First-principles data

According to vdW-DF, Co3NiSi8 (Cmmm) has a density of states within about 0.4 eV of the Fermi level of 0.257 states/eV per atom.
At the WC level, N incorporated on the O sublattice in delafossite PdCoO2 (No. 166) (7.14% N) (remark: doubtful) shows a density of states within about 0.4 eV of the Fermi level of 0.498 states/eV per atom.
According to DFT-LDA, cubic Li3Ag (No. 225) has a density of states within about 0.4 eV of the Fermi level of 0.363 states/eV per atom.
According to rev-vdW-DF2, hexagonal LaThRu6B4 (No. 191) has a density of states within about 0.4 eV of the Fermi level of 0.699 states/eV per atom.
According to DFT-LDA, a neutral vacant Si site (next to 1 Ge, 1 Mo, 4 Si and 4 W) in tetragonal WMoGeSi3 (No. 99) (24-atom cell) has a density of states within about 0.4 eV of the Fermi level of 0.337 states/eV per atom.
According to DFT (PBEsol), In incorporated on the Pb sublattice in rhombohedral PbSn (No. 166) (1 in 16) (remark: doubtful: the k-mesh, or the interpolation on it, may be too coarse) has a density of states within about 0.4 eV of the Fermi level of 0.671 states/eV per atom.
At the DFT (PBEsol) level, a neutral N interstitial defect in W (32-atom cell) shows a density of states within about 0.4 eV of the Fermi level of 0.512 states/eV per atom.
According to DFT (PBEsol), the neutral N self-interstitial in tetragonal HfZrCN (No. 123) (32-atom cell) has a density of states within about 0.4 eV of the Fermi level of 0.229 states/eV per atom.
According to DFT-LDA, a neutral vacant Hf site in C15 HfMo2 (24-atom cell) has a density of states within about 0.4 eV of the Fermi level of 0.818 states/eV per atom.
According to LAK, S incorporated on the N sublattice (next to 3 Mo and 3 Nb) in hexagonal Nb2MoN3 (No. 187) (1 in 12) has a density of states within about 0.4 eV of the Fermi level of 0.325 states/eV per atom.
According to DFT (PBEsol), tetragonal Ti2CoAl3 (No. 99) has a density of states within about 0.4 eV of the Fermi level of 0.817 states/eV per atom.
According to DFT (PBEsol), neutral antisite Cr on the Hf sublattice (next to 3 C and 3 N) in trigonal CrHf2CN2 (No. 156) (24-atom cell) (remark: doubtful) has a density of states within about 0.4 eV of the Fermi level of 0.316 states/eV per atom, a spin polarisation near the Fermi level of -23.91 %, a net spin moment of the cell of 6.011 μB and a largest spin moment on one atom of 2.038 μB.
According to PBEsol+D3(BJ), Bi substituting for Ge in CdCuGe (Ima2) (1 in 8) has a density of states within about 0.4 eV of the Fermi level of 0.350 states/eV per atom.
According to PBE+D3(BJ), P incorporated on the S sublattice (next to 3 Ta) in hexagonal TaWS4 (No. 187) (under +1% of biaxial strain in the (0001) plane, 25% P) (remark: doubtful: the average over energy may be far from the value at the Fermi level itself, and can even change the other way) has a density of states within about 0.4 eV of the Fermi level of 0.411 states/eV per atom.
According to DFT (PBE), a neutral vacant Ge site (next to 2 Ge, 3 Si and 5 W) in orthorhombic WGeSi (No. 42) (27-atom cell) has a density of states within about 0.4 eV of the Fermi level of 0.353 states/eV per atom.
According to DFT (PBEsol), tetragonal LiZn (No. 123) has a density of states within about 0.4 eV of the Fermi level of 0.308 states/eV per atom.
According to r²SCAN+rVV10, substitutional Pb in bct Sn (No. 139) (6.25% Pb) (remark: doubtful) has a density of states within about 0.4 eV of the Fermi level of 0.479 states/eV per atom.
At the DFT (PBE) level, Sb substituting for Si (next to 4 Ge, 3 Nb, 1 Si and 2 W) in NbWGeSi3 (Pm) (1 in 12) shows a density of states within about 0.4 eV of the Fermi level of 0.267 states/eV per atom.
At the DFT (PBE) level, Mg substituting for Li (next to 4 As, 4 Fe and 1 P) in Li2Fe2PAs (P4mm) (12.5% Mg) shows a density of states within about 0.4 eV of the Fermi level of 0.515 states/eV per atom.
At the AM05 level, a neutral Pb vacancy in PbCdTe2 (R-3m) (28-atom cell) (remark: doubtful) shows a density of states within about 0.4 eV of the Fermi level of 0.310 states/eV per atom.
According to DFT (PBEsol), monoclinic LiNiP2O7 (No. 5) has a density of states within about 0.4 eV of the Fermi level of 0.249 states/eV per atom, a spin polarisation near the Fermi level of 45.64 % and a largest spin moment on one atom of 0.823 μB.
At the r2SCAN meta-GGA level, In incorporated on the Pd sublattice in orthorhombic Pt2Pd2GeSn (No. 47) (12.5% In) shows a density of states within about 0.4 eV of the Fermi level of 0.304 states/eV per atom.
At the PBE+D3(BJ) level, trigonal MoVS2Se2 (No. 156) shows a density of states within about 0.4 eV of the Fermi level of 0.284 states/eV per atom, a spin polarisation near the Fermi level of -24.01 % and a largest spin moment on one atom of 0.733 μB.
According to DFT-LDA, Ge incorporated on the In sublattice in tetragonal InBi (No. 129) (6.25% Ge) has a density of states within about 0.4 eV of the Fermi level of 0.349 states/eV per atom.
At the DFT (PBEsol) level, substitutional Au (site 1 of 2) in rhombohedral Ag (No. 166) (8.33% Au) shows a density of states within about 0.4 eV of the Fermi level of 0.282 states/eV per atom.
At the DFT (PBE) level, a neutral Pd interstitial in Pd (Fm-3m) (27-atom cell) (remark: doubtful) shows a density of states within about 0.4 eV of the Fermi level of 1.554 states/eV per atom.
At the DFT (PBEsol) level, orthorhombic Pt2Ag2MgPb (No. 44) shows a density of states within about 0.4 eV of the Fermi level of 0.383 states/eV per atom.
According to DFT (PBEsol), paramelaconite (Cu4O3) has a density of states within about 0.4 eV of the Fermi level of 0.485 states/eV per atom, a spin polarisation near the Fermi level of 2.78 % and a largest spin moment on one atom of 0.191 μB. As measured, Cu4O3 (I41/amd) has an ordered moment of 0.46 μB (single crystal, for Cu, single-crystal neutron diffraction).
According to r²SCAN+rVV10, hexagonal SrPd5 (No. 191) has a density of states within about 0.4 eV of the Fermi level of 0.789 states/eV per atom.
According to DFT (PBEsol), the neutral O self-interstitial in tetragonal Ba2TiTaO6 (No. 123) (30-atom cell) (remark: doubtful: the average over energy may be far from the value at the Fermi level itself, and can even change the other way) has a density of states within about 0.4 eV of the Fermi level of 0.128 states/eV per atom.
According to DFT (PBE), Sb incorporated on the Nb sublattice in tetragonal HfNbO4 (No. 115) (1 in 4) (remark: doubtful) has a density of states within about 0.4 eV of the Fermi level of 0.296 states/eV per atom.
According to DFT (PBE), a neutral C vacancy in LaB5C (P4mm) (56-atom cell) has a density of states within about 0.4 eV of the Fermi level of 0.195 states/eV per atom.